VMoSeS3 [P3m1, no. 156] by r2SCAN+rVV10 -> G 33 GPa, Young modulus 81 GPa
Ni2FeS3 [R-3, no. 148] by DFT-r2SCAN -> net magnetization 0.33 μB per atom
Ag2HgSiTe4 [I-42m] by r2SCAN+rVV10 -> G 14 GPa, Young modulus 38 GPa
PdCrF6 [P-1, no. 2], element: Cr by r2SCAN+U+V -> average Hubbard interaction ⟨U⟩ by the linear-response (LR) method at the r2SCAN level 6.11 eV, mean linear-response V (metal–ligand, r2SCAN) 1.50 eV
Tl2Fe3O3(SO4)2 [P321, no. 150] by DFT-r2SCAN -> E_hull (compound itself excluded from the hull) 54 meV per atom, density of states at the Fermi level 0.10 per eV per atom
half-Heusler TiPtGe by PBE0 -> net magnetization 0.00 μB per atom
Pb2MgTeO6 [C2/m, no. 12] by DFT-r2SCAN -> atomic volume 12.8 Å3/atom [measured: Pb2MgTeO6 (Fm-3m): volume = 12.79 Å³/atom (diffraction)]
cesium thallium trichloride [Fm-3m, no. 225] by r2SCAN+rVV10 -> E_form -1.62 eV per atom
SrRu3Ga2 [P6/mmm, no. 191] by DFT-r2SCAN -> ρ 8.25 g/cc, E_hull (compound itself excluded from the hull) 130 meV per atom, cohesive energy Ec 4.57 eV per atom, density of states at the Fermi level 0.59 per eV per atom
Mn2FeIr4Ga [I4/mmm, no. 139] by DFT-r2SCAN -> atomic volume 13.8 Å3/atom
thallium monoselenide [I4/mcm, no. 140] by HSE06+D3 -> calculated band gap 0.32 eV [measured: band gap = 0.74 eV (298 K)]
CsLiHgSe2 [I-4m2, no. 119] by DFT-r2SCAN -> net magnetization 0.00 μB per atom
Rb2PbO3 [Cmc2_1, no. 36] by DFT-r2SCAN -> ρ 5.77 g/cc, E_hull (compound itself excluded from the hull) -43 meV per atom, cohesive energy Ec 3.49 eV per atom [measured: Rb2PbO3 (Pnma): density = 5.69 g/cm³ (directly measured, not X-ray density)]
caesium tellurite [P-3, no. 147] by r2SCANh -> calculated band gap 4.64 eV
LuScCu2Si2 [P-6m2] by DFT-r2SCAN -> net magnetization 0.00 μB per atom
CaCo4O5 [I-4, no. 82] by r2SCAN+U -> E_form -1.58 eV per atom